compound	space group	system	functional	cell volume per atom [Å³ per atom]	experiment
Ni4CuSe5	Pmma, No. 51	-	r2SCAN+rVV10	16.5	-
Zr3SiC2	P6_3/mmc, No. 194	-	r2SCAN meta-GGA	15.2	-
In2O	P-3m1, No. 164	-	r2SCAN meta-GGA	19.3	-
cristobalite-type BPO4	I-4, No. 82	-	r2SCAN meta-GGA	10.5	volume 10.38 Å³/atom (diffraction)
GdIn2O4	C2/m	-	r2SCAN meta-GGA	14.2	-
Al3CO2	Imm2, No. 44	-	r2SCAN+rVV10	12.3	-
Ba3In2P4	C2/c	-	HSEsol	29.3	-
MoFeF6	Pmn2_1, No. 31	-	r2SCAN+U	15.9	-
Ni2SbP	P-3m1, No. 164	-	r2SCAN+rVV10	15.5	-
Au2PdV2	C2/m, No. 12	-	r2SCAN meta-GGA	15.7	-
HfNiBeS4	Pnma, No. 62	-	r2SCAN+rVV10	17.7	-
Sn8Ir6Fe4Ta7Ti	R3m, No. 160	-	r2SCAN meta-GGA	18.2	-
BeNi2B3	P6_3/mmc, No. 194	-	r2SCAN meta-GGA	7.4	-
YbBeF4	Pnna	-	HSE06 hybrid DFT	12.3	-
La2Sc3Ni5	P21/m	-	r2SCAN meta-GGA	18.5	-
BiLi5O	P2_1/c, No. 14	-	r2SCAN meta-GGA	15.3	-
Nb2Ti3Sb	P-3m1, No. 164	-	r2SCAN meta-GGA	17.8	-
beta-cristobalite SiO2	I-42d, No. 122	-	HSE06 hybrid DFT	15.4	SiO2 (P3221): volume 12.55 Å³/atom (diffraction)
TcTiO4	P1, No. 1	-	r2SCAN+U	9.8	-
Y2TiAl	Pmma	-	r2SCAN meta-GGA	24.9	-
HoGaBr6	P-1	-	r2SCAN+rVV10	33.1	-
Mn2Ge	P6_3/mmc, No. 194	-	r2SCAN meta-GGA	14.4	-
ZrErSbO5	Pbca, No. 61	nonmagnetic calculation	r2SCAN+rVV10	14.4	-
PtIrBr7	Cmmm	-	r2SCAN+rVV10	36.8	-